Crystal; Space group; Case; Method; Remark; Result; expt.
trigonal PdAuNiSn2; No. 156; -0.5% biaxial strain in the (10-10) plane; r²SCAN; -; "lattice parameter c 5.467 Å; mass density 10.87 g/cm3; avg. NN distance r_NN 2.650 Å; minimum first-shell distance around Au 2.657 Å; largest Au–ligand distance in the first coordination shell 3.300 Å; relative change in the (10-10) interplanar spacing 0.831 %"; -
tetragonal Ba2MnZn2As2O2; No. 139; -; r²SCAN; doubtful: two programs disagree under PBEsol; lattice parameter c 19.49 Å; a = 4.243, c = 19.509 Å (295 K, powder neutron diffraction)
trigonal niobium subcarbide; No. 164; +0.8% biaxial strain in the (10-10) plane; r²SCAN; -; "lattice parameter c 5.021 Å; mass density 7.678 g/cm3; avg. NN distance r_NN 2.193 Å; minimum first-shell distance around Nb 2.193 Å; largest Nb–ligand distance in the first coordination shell 2.207 Å; relative change in the (10-10) interplanar spacing -0.580 %"; "unstrained Nb2C (Mo2C type, P-3m1): density 7.85 g/cm³ (x-ray); unstrained Nb2C (Mo2C type, pseudohexagonal, P-3m1): a = 3.128, c = 4.974 Å"
tetragonal Nb2FePtSn2; No. 122; -1.5% biaxial strain in the (100) plane; HSE; -; "lattice parameter c 11.88 Å; mass density 10.21 g/cm3; avg. NN distance r_NN 2.572 Å; minimum first-shell distance around Sn 2.572 Å; largest Sn–ligand distance in the first coordination shell 3.282 Å; relative change in the (100) interplanar spacing 1.316 %"; -
tetragonal GaAlN2; No. 123; -2% biaxial strain in the (100) plane; r²SCAN; -; "lattice parameter c 4.057 Å; mass density 6.045 g/cm3; avg. NN distance r_NN 2.028 Å; minimum first-shell distance around N 2.028 Å; largest N–ligand distance in the first coordination shell 2.055 Å; relative change in the (100) interplanar spacing 0.782 %"; -
rhombohedral Ti3Si4C7; No. 160; +1% biaxial strain in the (10-10) plane; r²SCAN; -; "lattice parameter c 56.19 Å; mass density 3.459 g/cm3; avg. NN distance r_NN 1.935 Å; minimum first-shell distance around Ti 1.983 Å; largest Ti–ligand distance in the first coordination shell 2.105 Å; relative change in the (10-10) interplanar spacing -0.524 %"; -
rhombohedral strontium titanium oxide; No. 148; +3% biaxial strain in the (10-10) plane; r²SCAN; -; "lattice parameter c 16.31 Å; mass density 4.443 g/cm3; avg. NN distance r_NN 2.003 Å; minimum first-shell distance around Ti 1.883 Å; largest Ti–ligand distance in the first coordination shell 2.131 Å; relative change in the (10-10) interplanar spacing -2.249 %"; unstrained SrTiO3 (tausonite, cubic perovskite, Pm-3m): density 5.12 g/cm³
trigonal hafnium tungstate; No. 164; +1.6% biaxial strain in the (0001) plane; HSE06+D3; doubtful: two programs disagree under rVV10; "lattice parameter c 5.990 Å; mass density 6.122 g/cm3; relative change in the (0001) interplanar spacing -3.234 %"; -
tetragonal Cs2ZrBr5I; No. 107; -0.8% biaxial strain in the (100) plane; r²SCAN; -; "lattice parameter c 11.06 Å; mass density 4.255 g/cm3; avg. NN distance r_NN 2.948 Å; minimum first-shell distance around I 2.890 Å; largest I–ligand distance in the first coordination shell 2.890 Å; relative change in the (100) interplanar spacing 0.574 %"; -
WFe3Si2; P4/mmm; +0.75% uniaxial strain along [100]; r²SCAN; -; "lattice parameter c 8.951 Å; mass density 10.17 g/cm3; avg. NN distance r_NN 2.386 Å; minimum first-shell distance around Fe 2.329 Å; largest Fe–ligand distance in the first coordination shell 2.738 Å; average lateral strain -0.181 %"; -
rhombohedral KTlPb2Cl6; No. 146; +2% biaxial strain in the (10-10) plane; r²SCAN; -; "lattice parameter c 19.50 Å; mass density 4.260 g/cm3; avg. NN distance r_NN 2.928 Å; minimum first-shell distance around K 3.151 Å; largest K–ligand distance in the first coordination shell 3.242 Å; relative change in the (10-10) interplanar spacing -2.551 %"; -
tetragonal Mg2ZnO3; No. 129; +3% uniaxial strain along [100]; r²SCAN; -; "lattice parameter c 12.54 Å; mass density 4.675 g/cm3; avg. NN distance r_NN 2.081 Å; minimum first-shell distance around Mg 2.069 Å; largest Mg–ligand distance in the first coordination shell 2.142 Å; average lateral strain -0.641 %"; -
wurtzite GaP; P63mc; +2.4% biaxial strain in the (10-10) plane; r²SCAN; -; "lattice parameter c 6.488 Å; mass density 3.988 g/cm3; avg. NN distance r_NN 2.365 Å; minimum first-shell distance around P 2.365 Å; largest P–ligand distance in the first coordination shell 2.414 Å; relative change in the (10-10) interplanar spacing -1.143 %"; "GaP (P63mc): a = 3.842, c = 6.335 Å (nanostructure, synchrotron X-ray diffraction); unstrained GaP (F-43m): density 4.1297 g/cm³ (single crystal, 300 K)"
rhombohedral KBe2BO3F2; No. 155; -1.5% biaxial strain in the (10-10) plane; r²SCAN; -; "lattice parameter c 18.25 Å; mass density 2.500 g/cm3; avg. NN distance r_NN 1.582 Å; minimum first-shell distance around F 1.518 Å; largest F–ligand distance in the first coordination shell 1.518 Å; relative change in the (10-10) interplanar spacing 0.577 %"; unstrained KBe2BO3F2 (R32): a = 4.427, c = 18.744 Å, density 2.4 g/cm³ (single crystal)
6H-silicon carbide; -; +0.5% biaxial strain in the (10-10) plane; r²SCAN; -; "lattice parameter c 15.18 Å; mass density 3.195 g/cm3; avg. NN distance r_NN 1.887 Å; minimum first-shell distance around Si 1.886 Å; largest Si–ligand distance in the first coordination shell 1.902 Å; relative change in the (10-10) interplanar spacing -0.150 %"; unstrained SiC (6H, P63mc): a = 3.081, c = 15.092 Å, density 3.218 g/cm³ (300 K, X-ray powder diffraction)
shcherbinaite (vanadia); -; +4.5% uniaxial strain along [010]; r²SCAN; doubtful; "lattice parameter c 4.229 Å; minimum first-shell distance around V 1.577 Å"; V2O5 (Pmmn): a = 3.564, b = 11.512, c = 4.368 Å (292 K, diffraction, on the paper's own axes)
triclinic AuN2Te; No. 2; -; r2SCAN+D3(BJ); doubtful; lattice parameter c 8.249 Å; -
tetragonal PtNi4; No. 87; -3% uniaxial strain along [110]; r²SCAN; -; "lattice parameter c 3.654 Å; mass density 12.41 g/cm3; avg. NN distance r_NN 2.451 Å; minimum first-shell distance around Pt 2.508 Å; largest Pt–ligand distance in the first coordination shell 2.575 Å; average lateral strain 1.083 %"; -
tetragonal Na2CdOTe; No. 123; -; r²SCAN; doubtful: two programs disagree under PBEsol; lattice parameter c 4.491 Å; -
hexagonal KZnSb; No. 194; -; HSE; doubtful: two programs disagree under PBEsol; lattice parameter c 10.66 Å; a = 4.54, c = 10.5 Å
GaAl3N3As; P3m1; -; r²SCAN; doubtful: the k-mesh, or the interpolation on it, may be too coarse; lattice parameter c 11.09 Å; -
Sr2ScSbO6; I4/m; -0.8% biaxial strain in the (110) plane; r²SCAN; -; "lattice parameter c 8.061 Å; mass density 5.646 g/cm3; avg. NN distance r_NN 2.108 Å; minimum first-shell distance around Sc 2.062 Å; largest Sc–ligand distance in the first coordination shell 2.096 Å; relative change in the (110) interplanar spacing 0.495 %"; unstrained Sr2ScSbO6 (tetragonal): density 5.49 g/cm³
trigonal TiP2O6F2; No. 164; +1.5% biaxial strain in the (0001) plane; HSE06+D3; doubtful: two programs disagree under rVV10; lattice parameter c 5.902 Å; -
HfZrGe2O8; I-4m2; +3% biaxial strain in the (100) plane; r²SCAN; -; "lattice parameter c 6.455 Å; mass density 6.166 g/cm3; avg. NN distance r_NN 1.819 Å; minimum first-shell distance around Zr 2.099 Å; largest Zr–ligand distance in the first coordination shell 2.407 Å; relative change in the (100) interplanar spacing -1.767 %"; -
rhombohedral SrCaBr2; No. 166; -3% uniaxial strain along [1-100]; r²SCAN; -; "lattice parameter c 29.60 Å; mass density 3.001 g/cm3; avg. NN distance r_NN 3.076 Å; minimum first-shell distance around Br 3.038 Å; largest Br–ligand distance in the first coordination shell 3.193 Å; average lateral strain 0.791 %"; -
orthorhombic stannous oxide; No. 31; -; r2SCAN+rVV10; doubtful; lattice parameter c 3.997 Å; -
tetragonal Sn4S5; No. 87; +2.4% biaxial strain in the (110) plane; r²SCAN; -; "lattice parameter c 5.721 Å; mass density 4.649 g/cm3; avg. NN distance r_NN 2.669 Å; minimum first-shell distance around Sn 2.649 Å; largest Sn–ligand distance in the first coordination shell 3.064 Å; relative change in the (110) interplanar spacing -1.887 %"; -
monoclinic CsRbAuF6; No. 8; +3% biaxial strain in the (010) plane; r²SCAN; doubtful: two programs disagree under PBEsol; "lattice parameter c 5.064 Å; minimum first-shell distance around Rb 2.968 Å; largest Rb–ligand distance in the first coordination shell 3.253 Å"; -
tetragonal Au2AgZn; No. 123; at 9 GPa; r²SCAN; doubtful: two programs disagree under PBEsol; lattice parameter c 7.136 Å; -
tetragonal Zr4AgGa; No. 97; -1.6% uniaxial strain along [100]; r²SCAN; -; "lattice parameter c 5.226 Å; mass density 7.250 g/cm3; avg. NN distance r_NN 2.817 Å; minimum first-shell distance around Ag 2.613 Å; largest Ag–ligand distance in the first coordination shell 2.936 Å; average lateral strain 0.629 %"; -
HfGeSe4; I41/a; -1.2% uniaxial strain along [100]; r²SCAN; -; "lattice parameter c 14.00 Å; mass density 6.905 g/cm3; avg. NN distance r_NN 2.472 Å; minimum first-shell distance around Hf 2.698 Å; largest Hf–ligand distance in the first coordination shell 2.908 Å; average lateral strain 0.375 %"; -
trigonal TlPbGaF6; No. 143; -; GGA-PBEsol; doubtful; lattice parameter c 5.190 Å; -